Computed values

[r2SCAN] Au2BiAlO4 in P-3m1: theoretical density = 10.31 g/cm^3, ⟨dNN⟩ = 2.068 Å, a = 3.159 Å, unit-cell parameter c = 12.94 Å, average distance from the Al site to its 6 nearest neighbors = 2.021 Å
[PBEsol] InGaS2 in P4/mmm: theoretical density = 5.228 g/cm^3, ⟨dNN⟩ = 2.695 Å, a = 3.828 Å, unit-cell parameter c = 5.389 Å, average distance from the S site to its 6 nearest neighbors = 2.703 Å
[r2SCAN] Ni4GeSi3 in P21: theoretical density = 6.639 g/cm^3, ⟨dNN⟩ = 2.277 Å, a = 5.125 Å, b-axis length = 5.628 Å, unit-cell parameter c = 6.792 Å, lattice angle β of the conventional cell = 90.01 °
[PBEsol] Co2PF in R-3m: theoretical density = 6.899 g/cm^3, ⟨dNN⟩ = 2.216 Å, a = 2.681 Å, unit-cell parameter c = 19.47 Å, average distance from the Co site to its 6 nearest neighbors = 2.243 Å
[PBEsol] CaMgCrO4 in Fmm2 (remark: not the ground state): theoretical density = 3.932 g/cm^3, ⟨dNN⟩ = 1.928 Å, a = 5.172 Å, b-axis length = 5.174 Å, unit-cell parameter c = 11.39 Å, average distance from the Cr site to its 6 nearest neighbors = 1.864 Å
[PBE] LuNbO4 in P-4m2: theoretical density = 8.001 g/cm^3, ⟨dNN⟩ = 2.071 Å, a = 3.566 Å, unit-cell parameter c = 5.415 Å, average distance from the Lu site to its 4 nearest neighbors = 2.141 Å
[PBE] MgZnSe2 in P3m1, P3m1 order with 38% unlike pairs: theoretical density = 4.081 g/cm^3, ⟨dNN⟩ = 2.513 Å, a = 4.139 Å, unit-cell parameter c = 27.16 Å
[PBE] Zn2SeTe in P-6m2 (remark: doubtful): theoretical density = 6.400 g/cm^3
[rev-vdW-DF2] PbSnSe2 in P4mm: theoretical density = 7.181 g/cm^3, ⟨dNN⟩ = 2.920 Å, a = 5.232 Å, unit-cell parameter c = 4.087 Å, average distance from the Se site to its 4 nearest neighbors = 2.947 Å
[r2SCAN] zinc-blende gallium monoarsenide in F-43m: theoretical density = 5.272 g/cm^3, ⟨dNN⟩ = 2.455 Å, a = 5.670 Å, average distance from the Ga site to its 4 nearest neighbors = 2.455 Å [experiment: density 5.3169 g/cm³ (single crystal, 298 K), a = 5.653 Å (zincblende, table headed low temperature)]
[PBEsol] Ag5As in R32: theoretical density = 10.01 g/cm^3, ⟨dNN⟩ = 2.856 Å, a = 5.035 Å, unit-cell parameter c = 13.92 Å, average distance from the Ag site to its 12 nearest neighbors = 2.885 Å
[PBE] HfZr3S8 in I-42m: theoretical density = 4.684 g/cm^3, ⟨dNN⟩ = 2.519 Å, a = 6.246 Å, unit-cell parameter c = 12.88 Å, average distance from the S site to its 2 nearest neighbors = 2.553 Å
[PBE+D3(BJ)] TaZrS3Te in P3m1: theoretical density = 6.465 g/cm^3, ⟨dNN⟩ = 2.570 Å, a = 3.417 Å, unit-cell parameter c = 12.60 Å, average distance from the Zr site to its 3 nearest neighbors = 2.490 Å
[PBE] In4P3N in P-43m, -0.8% biaxial strain parallel to (001): theoretical density = 5.034 g/cm^3, ⟨dNN⟩ = 2.375 Å, d_min(In–first shell) = 2.268 Å, maximum first-shell bond length around indium = 2.552 Å, out-of-plane strain ε⊥ for the (001) orientation = 0.881 %
[PBE] lithium niobate-type TiFeO3 (remark: not the ground state): theoretical density = 4.797 g/cm^3, ⟨dNN⟩ = 1.933 Å, a = 5.106 Å, unit-cell parameter c = 13.95 Å, average distance from the Fe site to its 6 nearest neighbors = 2.101 Å [experiment: density 4.9 g/cm³ (wangdaodeite (LiNbO3 type)), a = 5.123, c = 13.76 Å (powder diffraction)]
[r2SCAN] Rb2SnAs2 in Ibam: theoretical density = 3.954 g/cm^3, ⟨dNN⟩ = 3.010 Å, a = 7.506 Å, b-axis length = 14.13 Å, unit-cell parameter c = 6.961 Å, average distance from the Rb site to its 10 nearest neighbors = 3.819 Å [experiment: a = 7.454, b = 13.974, c = 6.942 Å (diffraction, on the paper's own axes)]